With WC, we obtain for CuAu-ordered Ga<sub>0.5</sub>Al<sub>0.5</sub>N a computed smallest direct gap of 2.855 eV.
With GW (G0W0@HSE06), we obtain for MgAgAs-type TiPtGe (under uniaxial strain of +1.5% in the [110] direction, other dimensions fixed) a computed smallest direct gap of 2.287 eV.
With hybrid DFT (HSE06), we obtain for Ga<sub>4</sub>SnSb<sub>2</sub>S (I-42m) a computed smallest direct gap of 0.681 eV.
As measured, unstrained ZnO (P63mc) has a band gap of 3.34 eV. With TASK, we obtain for B1 zinc(II) oxide (uniaxial strain ε = -1% along [001]) a computed smallest direct gap of 3.887 eV.
Calculations on calcium metaniobate (C2/m) (at the lattice parameters of SrNb<sub>2</sub>O<sub>6</sub>) with hybrid DFT (HSE06) yield a computed smallest direct gap of 5.248 eV.
With DFT (LDA), we obtain for GaAl<sub>2</sub>As<sub>3</sub> (P3m1) (at the lattice parameters of InAl<sub>2</sub>As<sub>3</sub>) a computed smallest direct gap of 0.701 eV.
Experiment gives BeTe (F-43m) a smallest direct gap of 4.1 eV (298 K). Calculations on beryllium telluride (P4<sub>2</sub>/mnm) with RS-DDH yield a computed smallest direct gap of 3.051 eV.
Calculations on Ba<sub>2</sub>ZnSeO<sub>6</sub> (Fm-3m) (+1.2% biaxial strain parallel to (001)) with B1WC yield a computed smallest direct gap of 1.194 eV, a ΔE vs. the undeformed cell of 1.250 meV atom⁻¹ and a ⟨σ<sub>∥</sub>⟩ (tension positive) of 1.455 GPa.
Calculations on Na<sub>2</sub>YGaS<sub>4</sub> (I-4) with HISS yield a computed smallest direct gap of 4.670 eV.
Calculations on Na<sub>2</sub>Rb<sub>2</sub>SSe (P4mm) with hybrid DFT (HSE06) yield a computed smallest direct gap of 2.349 eV.
Calculations on K<sub>4</sub>AuI<sub>2</sub>Cl (P2/m) with DFT (r2SCAN) yield a computed smallest direct gap of 3.590 eV.
With DFT-PBEsol, we obtain for InGa<sub>2</sub>AlSb<sub>4</sub> (P-42m) (remark: doubtful: the gap is so narrow that the bands may be crossed or inverted) a computed smallest direct gap of 0.096 eV.
With DFT (r2SCAN), we obtain for B6N2P2SbAs (P1) a computed smallest direct gap of 1.163 eV.
With hybrid DFT (HSE06), we obtain for ZnAsP (Cm) (on the lattice of HgAsP) a computed smallest direct gap of 0.616 eV.
Calculations on Cd<sub>3</sub>Sc<sub>3</sub>Bi<sub>3</sub>SeS<sub>2</sub> (Cm) with hybrid DFT (HSE06) yield a computed smallest direct gap of 0.750 eV.
Calculations on yttrium fluoroselenide (P4/nmm) with TASK yield a computed smallest direct gap of 2.786 eV.
With hybrid DFT (HSE06), we obtain for K2ScBO4 (I-4) a computed smallest direct gap of 5.502 eV.
Calculations on AuRhSe<sub>2</sub> (R-3m) with hybrid DFT (HSE06) yield a computed smallest direct gap of 2.086 eV.
With hybrid DFT (HSE06), we obtain for LiGaGe (F-43m) a computed smallest direct gap of 0.702 eV.
Calculations on As2 Bi1 Cs1 Zn4 (P4/mmm) (+2% [001] uniaxial strain, lateral dimensions fixed) with HISS (remark: doubtful) yield a computed smallest direct gap of 0.385 eV.
With hybrid DFT (HSE06), we obtain for ordered AlP<sub>0.8</sub>Sb<sub>0.2</sub> (R3m) (+0.5% biaxial strain parallel to (0001)) a computed smallest direct gap of 1.383 eV.
Calculations on Rb<sub>2</sub>YScSe<sub>4</sub> (P2/m) (under uniaxial strain of +2.4% in the [001] direction, other dimensions fixed) with hybrid DFT (HSE06) yield a computed smallest direct gap of 2.543 eV.
Calculations on Pb<sub>3</sub>Zn<sub>3</sub>SeTe<sub>5</sub> (P3m1) (at 1.5 GPa) with B1WC yield a computed smallest direct gap of 1.148 eV.
Calculations on KAlSe2O8 (C2/m) with hybrid DFT (HSE06) yield a computed smallest direct gap of 5.703 eV.
In the lab, unstrained SiO2 (P42/mnm) shows an optical gap of 8.75 eV (single crystal, 290 K, optical absorption threshold). Calculations on β-cristobalite silicon dioxide (I-42d) (under uniaxial strain of +3% in the [100] direction, other dimensions fixed) with RS-DDH yield a computed smallest direct gap of 10.05 eV.
With DFT-PBEsol, we obtain for B3P2Sb (Imm2) (+1.2% uniaxial strain along [100]) a computed smallest direct gap of 0.776 eV.
With r2SCAN+D3(BJ)-ATM, we obtain for Sc<sub>6</sub>WO<sub>12</sub> (R-3) a computed smallest direct gap of 3.782 eV.
Calculations on Sc<sub>2</sub>HfO<sub>5</sub> (C2/c) (at the lattice parameters of Lu<sub>2</sub>HfO<sub>5</sub>) with DFT-PBEsol yield a computed smallest direct gap of 4.029 eV.
Calculations on Ag2Au2SnPbO4 (C2) (+1% biaxial strain in the (001) plane, other dimensions held) with DD-r2SCANH yield a computed smallest direct gap of 2.097 eV.
With r2SCAN0, we obtain for Sn<sub>7</sub>S<sub>2</sub>Se<sub>2</sub>Te<sub>3</sub> (C2/m) (remark: doubtful: the k-mesh, or the interpolation on it, may be too coarse) a computed smallest direct gap of 0.595 eV.
With PBEsol0, we obtain for Mg<sub>2</sub>GaBiO<sub>6</sub> (R3) (-4.5% biaxial strain parallel to (10-10)) a computed smallest direct gap of 3.996 eV, a ΔE vs. the undeformed cell of 45.87 meV atom⁻¹ and a ⟨σ<sub>∥</sub>⟩ (tension positive) of -15.55 GPa.
Calculations on PbPtWO<sub>6</sub> (P312) with r2SCAN0+SOC yield a computed smallest direct gap of 3.961 eV.